DFT results

[MS2, Reuss's bound, as under hydrostatic pressure] aragonite-type SrCO3: bulk elastic modulus = 60 GPa; vs experiment: bulk modulus = 64 GPa (Brillouin scattering)